Computed values

Hf2Ni2Al in P4/mbm, (100) surface, 3.5 Å film by DFT-PBE -> near-Fermi-level density of states (DOS, window half-width ≈ 0.2 eV) 1.002 states/eV per atom
TiMo2RuN2 in Imm2 by DFT-PBE (remark: doubtful: it includes the strain energy of another functional's geometry) -> formation energy -0.44 eV atom⁻¹
rhodium oxide RhO₂ in P4₂/mnm, no. 136, (001) face, film 6.2 angstroms in thickness by DFT-PBE (remark: doubtful: the gap is so narrow that the bands may be crossed or inverted) -> calculated minimum direct band gap 0.125 eV
PtPdGeSi(100) surface in Pmn2₁, no. 31, film 3.6 angstroms in thickness by SevenNet-l3i5 (machine-learned potential) -> surface energy 0.82 J/m^2
hafnium sulfide HfS₃ in P2₁/m, no. 11, nanosheet, thickness of 2 layers by PBE+D3(BJ) -> reciprocal of the direction-averaged inverse hole effective mass 0.480 m0
L12 LaPb3 in Pm-3m by PET-OMat-S (machine-learned potential) -> formation energy -0.44 eV atom⁻¹; vs lab value: formation enthalpy = -229.3 kJ/mol (300 K, direct isoperibol calorimetry)
platinum sulfide PtS₂ in P3̄m1, no. 164, nanosheet, 1-layer-thick film by PBE+D3(BJ) -> electron affinity (EA) 4.52 eV
Ti₂Sn₂AsSe₇ in P3m1, no. 156, two widely spaced dopants by PBE+D3(BJ) -> length of lattice vector a 7.345 angstrom, lattice parameter c 11.72 angstrom, minimum distance between the two arsenic atoms 5.569 angstrom